With HISS, we obtain for MgCdSn2P4 (I-4) a calculated VBM–CBM gap of 2.06 eV. With PBEsol, we obtain for AgHg$_{2}$BSe$_{3}$S (Pmn2$_{1}$) a calculated VBM–CBM gap of 0.16 eV. Calculations on ZnSnAsSb (R3m) with HSE06 yield a calculated VBM–CBM gap of 0.43 eV. Calculations on ZnN$_{6}$ (P2$_{1}$/c) (+1.5% biaxial strain in the (100) plane) with HSE12s yield a calculated VBM–CBM gap of 5.06 eV. With SCAN+rVV10, we obtain for Nb$_{6}$IrRh (Pm$\bar{3}$) a calculated VBM–CBM gap of 0.00 eV. Calculations on ZnInAlS$_{4}$ (I$\bar{4}$) with DD-RSH-CAM yield a calculated VBM–CBM gap of 3.93 eV. With B3LYP, we obtain for SrInO$_{6}$I (P312) (on the lattice of RaInO6I) a calculated VBM–CBM gap of 3.78 eV. Calculations on HfPtGe (P6$_{3}$mc) with PBEsol yield a calculated VBM–CBM gap of 0.00 eV. Calculations on Al$_{2}$SSe$_{2}$ (Cc) (-2% biaxial strain in the (010) plane) with LDA yield a calculated VBM–CBM gap of 2.44 eV. With GW (G₀W₀@PBEsol), we obtain for SbN9 (R-3) (at 4 GPa) a calculated VBM–CBM gap of 3.83 eV. Calculations on Mg2Cd3S3Se2 (R3m) (-1.5% biaxial strain in the (0001) plane) with HSE06 yield a calculated VBM–CBM gap of 1.86 eV. Calculations on anti-rutile Ti$_{2}$N with SCAN yield a calculated VBM–CBM gap of 0.00 eV. Calculations on KO$_{4}$Cl (I$\bar{4}$2m) with r2SCAN yield a calculated VBM–CBM gap of 6.54 eV. In the lab, KO4Cl (Pnma) shows a band gap of 6.0 eV (approximate value). Calculations on LaTi2TaO8 (I-4m2) with HSE06 yield a calculated VBM–CBM gap of 4.03 eV. With PBEsol+DMFT, we obtain for NiGe$_{3}$Se$_{2}$Te$_{2}$ (Cm) a calculated VBM–CBM gap of 0.00 eV. Calculations on Mo$_{3}$Rh$_{2}$Pt (P$\bar{6}$m2) with vdW-DF3-opt2 yield a calculated VBM–CBM gap of 0.00 eV. Calculations on YCoAl$_{5}$ (P4/mmm) with r2SCAN-L yield a calculated VBM–CBM gap of 0.00 eV. With r2SCAN, we obtain for HfZrZn2 (P4mm) a calculated VBM–CBM gap of 0.00 eV. With HSE06, we obtain for Sr$_{2}$AgAs (Fm$\bar{3}$m) a calculated VBM–CBM gap of 0.27 eV. With r2SCAN+D3(BJ)-ATM+SOC, we obtain for RbCl$_{2}$ (I4/mmm) a calculated VBM–CBM gap of 2.65 eV. With revTPSS, we obtain for Nb2Ru2CN3 (P2/m) a calculated VBM–CBM gap of 0.00 eV. With DD-PBE0, we obtain for Ga3P2Sb (I-4m2) (at 6 GPa) a calculated VBM–CBM gap of 1.02 eV. Experimentally, Ga3P2Sb (alloy, F-43m) has a band gap of 1.65 eV (film). Calculations on CsCl-type NiMn (+1.5% uniaxial strain along [001]) with r2SCAN+SOC yield a calculated VBM–CBM gap of 0.00 eV. Measurements on unstrained NiMn (L1_0, P4/mmm) find a band gap of 0 eV (a metal, no gap). With r2SCAN, we obtain for Fr$_{2}$Rb$_{6}$TeSe$_{3}$ (Fmm2) a calculated VBM–CBM gap of 1.88 eV. Calculations on La$_{4}$SeS$_{3}$Cl$_{4}$ (Pm) with evGW0@PBEsol yield a calculated VBM–CBM gap of 3.22 eV. Calculations on InSb (+2% uniaxial strain along [110]) with HISS yield a calculated VBM–CBM gap of 0.62 eV. When unstrained InSb (F-43m) is measured, the band gap is 0.16 eV. With SCAN0, we obtain for ScInS$_{2}$ (R$\bar{3}$m) (-1.5% biaxial strain in the (0001) plane) a calculated VBM–CBM gap of 1.66 eV. Calculations on α-B (R$\bar{3}$m) (at 5 GPa) with DD-RSH-CAM yield a calculated VBM–CBM gap of 2.01 eV. In experiments on B (phase not stated) at ambient pressure, the band gap is 1.55 eV (298 K). Calculations on B$_{3}$NP$_{2}$ (Imm2) (+3% uniaxial strain along [010], other dimensions held) with HSE06 yield a calculated VBM–CBM gap of 1.47 eV. Calculations on CuAgZnSiSTe3 (P1) (-1.6% biaxial strain in the (001) plane) with PBEsol0 (remark: doubtful: the k-points may have missed a band edge, or a crossing of bands) yield a calculated VBM–CBM gap of 1.78 eV. With HSE06, we obtain for smithsonite (ZnCO$_{3}$) (-3% biaxial strain in the (11-20) plane, other dimensions held) a calculated VBM–CBM gap of 5.86 eV. Calculations on wurtzite GaP with evGW0@PBEsol yield a calculated VBM–CBM gap of 2.26 eV. In the lab, GaP (P63mc) shows a band gap of 2.19 eV (nanostructure, film, 10 K, photoluminescence excitation).